Calculated properties

PET-OMat-S (machine-learned potential) run on BaSrZr2O6 in #225 finished: V/N = 14.9 A^3/atom
MACE-MPA-0 (machine-learned potential) run on ordered Zn0.25Cd0.75S in #215 finished: V/N = 24.6 A^3/atom
GGA-PBEsol run on Mg6S5Se in P3m1 finished: V/N = 23.1 A^3/atom
GGA-PBEsol run on Hf3SnO8 in #215 finished: V/N = 11.0 A^3/atom
LAK run on NiAu2InSn in P3m1 finished: V/N = 21.4 A^3/atom
PET-OMat-S (machine-learned potential) run on ThNi4Al8 in #139 finished: V/N = 14.9 A^3/atom
SevenNet-l3i5 (machine-learned potential) run on CdIn2Se2Te2 in #5, +1.5% uniaxial strain parallel to [100] finished: V/N = 34.3 A^3/atom
PET-OMat-S (machine-learned potential) run on GeMoO5 in #31, +3% uniaxial strain parallel to [010] finished: V/N = 12.9 A^3/atom
GGA-PBEsol run on K2CdHgCl6 in #123, at 4.5 gigapascals finished: V/N = 25.4 A^3/atom
r²SCAN+rVV10 run on TaRuP2 in #25 finished: V/N = 14.5 A^3/atom
r²SCAN run on vacancy-ordered double perovskite K2SnBr6 in #225, +0.8% biaxial strain parallel to (001) finished: V/N = 33.7 A^3/atom
GGA-PBE run on InTe in Fm-3m finished: V/N = 31.1 A^3/atom; vs experiment: volume 29.22 Å³/atom (diffraction)
GGA-PBE run on ZrW2 in Fd-3m finished: V/N = 18.7 A^3/atom; vs experiment: volume 18.51 Å³/atom (diffraction)
LDA run on α-PbO2 in #60, +1% biaxial strain parallel to (100) (remark: doubtful: it relaxed to a cell whose proportions differ from the given one's by over 8%) finished: V/N = 13.2 A^3/atom; vs experiment: unstrained PbO2 (Pbcn): volume 13.49 Å³/atom (diffraction)
GGA-PBE run on ordered Hf0.6Zr0.4C in #12 finished: V/N = 12.8 A^3/atom
MACE-MPA-0+D3(BJ) (machine-learned potential) run on cubic HfO2 in #225, at 6 gigapascals finished: V/N = 10.5 A^3/atom; vs experiment: HfO2 (Fm-3m) at ambient pressure: volume 11.15 Å³/atom (diffraction)
WC run on Sc2InAlN4 in #65 finished: V/N = 10.9 A^3/atom
MACE-MPA-0 (machine-learned potential) run on LuSc2N3 in #71 finished: V/N = 12.2 A^3/atom
GGA-PBE run on ordered Si0.5Ge0.4Sn0.1 in #160 finished: V/N = 23.1 A^3/atom
GGA-PBE run on MnCoNi6 in P4/mmm, +1.5% biaxial strain in the (001) plane finished: V/N = 11.3 A^3/atom
GGA-PBEsol run on La2ScAlO6 in #87, +1% biaxial strain parallel to (001) finished: V/N = 12.0 A^3/atom
EAM (force field) run on Fe2PtPd in #139 finished: V/N = 13.0 A^3/atom
GGA-PBE run on LiAgB2Ge2 in #164 finished: V/N = 14.7 A^3/atom
rev-vdW-DF2 run on SnBi4Te7 in #164, -0.75% biaxial strain parallel to (0001) finished: V/N = 34.1 A^3/atom
r²SCAN run on VB2 in P63/mmc finished: V/N = 8.3 A^3/atom; vs experiment: VB2 (P6/mmm): volume 7.82 Å³/atom (diffraction)
PET-OMat-S (machine-learned potential) run on Li7Pb2 in Cmmm, +0.75% uniaxial strain along [100] finished: V/N = 18.7 A^3/atom; vs experiment: unstrained Li7Pb2 (P-3m1): volume 18.66 Å³/atom (diffraction)
PBE+D3 run on tetragonal LaOF, -3.6% uniaxial strain parallel to [110] finished: V/N = 15.9 A^3/atom; vs experiment: unstrained LaOF (P4/nmm): volume 16.32 Å³/atom (diffraction)
GGA-PBE run on Mn2HgS3 in Imm2, spins ferromagnetic finished: V/N = 23.6 A^3/atom
MACE-MPA-0 (machine-learned potential) run on Hf2Ta3MoC6 in Cm finished: V/N = 11.5 A^3/atom
GGA-PBEsol run on PbSnHf2O6 in P4/mmm finished: V/N = 13.9 A^3/atom
rev-vdW-DF2 run on SnNbS2Se2 in #156 finished: V/N = 22.4 A^3/atom
GGA-PBE run on Si5CGe4 in I-4m2, -1% biaxial strain in the (001) plane finished: V/N = 18.9 A^3/atom